Tm2S3 (Ia-3): calculated and measured properties

### Lattice constant a
| source | value | notes |
|---|---|---|
| expt. | 12.449 Å | θ, Mn2O3 type |
| expt. | 12.489 Å | diffraction |
| MS2 | 12.45 Å | calculated |
| PBE | 12.54 Å | calculated |
| revTPSS | 12.5 Å | calculated |
| HSE06 | 12.5 Å | calculated |
| r2SCAN+D3 | 12.43 Å | calculated |
| r2SCAN | 12.49 Å | calculated |
| PBE0 | 12.5 Å | calculated |
| PBEsol | 12.37 Å | calculated |
| revPBE+D3 | 12.38 Å | calculated |
| SCAN | 12.44 Å | calculated |
| B3LYP | 12.65 Å | calculated |
| LDA | 12.24 Å | calculated |
| r2SCAN+D4 | 12.45 Å | calculated |
| BLYP | 12.73 Å | calculated |

### Volume
| source | value | notes |
|---|---|---|
| expt. | 24.35 Å³/atom | diffraction |
| optB88-vdW | 24.45 Å³/atom | calculated |
| PBEsol | 23.65 Å³/atom | calculated |
| HSE06 | 24.41 Å³/atom | calculated |
| PBE+D3 | 23.89 Å³/atom | calculated |
| HSEsol | 23.73 Å³/atom | calculated |
| PBE | 24.67 Å³/atom | calculated |
| r2SCAN0 | 24.25 Å³/atom | calculated |
| B3LYP | 25.3 Å³/atom | calculated |
| rVV10 | 24.92 Å³/atom | calculated |
| LDA | 22.94 Å³/atom | calculated |
| PBE0 | 24.4 Å³/atom | calculated |
| AM05 | 23.86 Å³/atom | calculated |
| SCAN | 24.07 Å³/atom | calculated |
| r2SCAN | 24.34 Å³/atom | calculated |